First-principles data

formula; symmetry; system; functional; remark; result; experimental value
silver titanium fluoride Ag₅Ti₂F₁₃; C2/m, monoclinic; biaxially strained by +1% in the (001) plane; HSE06 hybrid DFT; -; theoretical band gap 3.61 eV; -
Au₂CuSn₃ intermetallic; C2/m, monoclinic; -; DFT (PBEsol); -; volume 21.1 Å³/atom; -
ScAlO3; R3c; -; mBJ; -; hole mass (harmonic mean over directions) 1.367 m_e; -
sodium lithium lead chloride NaLiPb₂Cl₆; P4/mmm, tetragonal; at a pressure of 3 GPa; SevenNet-0 (machine-learned potential); -; volume 32.1 Å³/atom; -
VNb₂GeSi₅; I4mm, tetragonal; at a pressure of 9 GPa; DFT (PBE); -; change in volume -4.866 %; -
WAs2; I4/mmm; -; r2SCAN+D3(BJ); -; theoretical band gap 0.00 eV; -
WSSe; -; 2D form; HSE06@PBE; -; theoretical smallest direct gap 2.423 eV; -
NbAl₅ intermetallic; P6₃22, hexagonal; -; PET-OMat-S (machine-learned potential); -; bulk modulus 105 GPa; -
AgCu2Sn; Amm2; -1.5% biaxial strain in the (100) plane; DFT (PBEsol); doubtful; strain normal to the (100) plane 1.631 %; -
NaCdP; P63mc; -; PET-OMAD-S+D3(BJ) (machine-learned potential); -; lowest optical phonon at the zone centre (negative if imaginary) 27.87 cm⁻¹; -
zirconium titanium oxide ZrTi₃O₈; P4̄m2, tetragonal; -; DFT (PBE); -; "lattice constant a 3.861 Å; lattice constant c 9.993 Å; density 4.045 g/cm³; mean distance to the nearest neighbour 1.982 Å"; -
VHI; P6₃/mmc, hexagonal; -; DFT (PBE); -; "lattice constant a 4.803 Å; lattice constant c 7.148 Å; density 4.160 g/cm³; mean distance to the nearest neighbour 2.116 Å"; -
GaTaO4; C2; -; TPSS; -; theoretical band gap 3.60 eV; GaTaO4 (P2/c): band gap 4.61 eV (powder, diffuse reflectance)
AuSn8Sb; C222; -; r2SCAN meta-GGA; -; volume 27.6 Å³/atom; -
L10 PtFe; -; at a pressure of 3 GPa; LDA (VWN); -; magnetic moment 0.00 μB/atom; PtFe (P4/mmm) at ambient pressure: net moment 1.7 μB/atom
GeS (germanium monosulfide); -; 2D form; DFT (PBEsol); -; "lattice constant a 3.748 Å; mean distance to the nearest neighbour 2.379 Å; height between the outermost atoms 2.411 Å"; -
HgZn₃S₂Se₂; Cm, monoclinic; -; DFT-LDA; -; theoretical smallest direct gap 0.300 eV; -
α-PbO2-type tin dioxide; -; -; DFT (PBE); -; "lattice constant a 4.794 Å; lattice constant b 5.830 Å; lattice constant c 5.312 Å; density 6.742 g/cm³; mean distance to the nearest neighbour 2.066 Å"; "a = 4.714, b = 5.727, c = 5.214 Å (powder, X-ray diffraction, on the paper's own axes); SnO2 (cassiterite, P42/mnm): density 6.99 g/cm³ (gem-quality mineral)"
HfSn₂SiO₈; Cmm2, orthorhombic; -; DFT (PBEsol); -; volume 11.1 Å³/atom; -
tausonite (strontium titanate); -; +2% strain applied along the [001] axis; DFT (PBE); -; electron effective mass 0.59 m_e; SrTiO3 (Pm-3m): electron mass 1.8 mₑ (roughly, a density-of-states mass, at light doping, below 9 K, from the electronic specific heat, on Nb-doped single crystals)
barium zirconium titanium oxide Ba₂ZrTiO₆; P4/mmm, tetragonal; initial space group P4/mmm; DFT (PBE); -; volume 14.1 Å³/atom; -
hafnium niobium nitride Hf₄NbN₅; I4/mmm, tetragonal; -; DFT (PBE); -; density of states within about 0.2 eV of the Fermi level 0.294 states/eV per atom; -
niobium tungsten molybdenum sulfide NbWMo₂S₈; Imm2, orthorhombic; -; GFN1-xTB (tight binding); -; density of states within about 0.4 eV of the Fermi level 0.307 states/eV per atom; -
La₂Ti₂O₅S; P4/mmm, tetragonal; -; MACE-MPA-0 (machine-learned potential); -; formation energy -3.00 eV/atom; -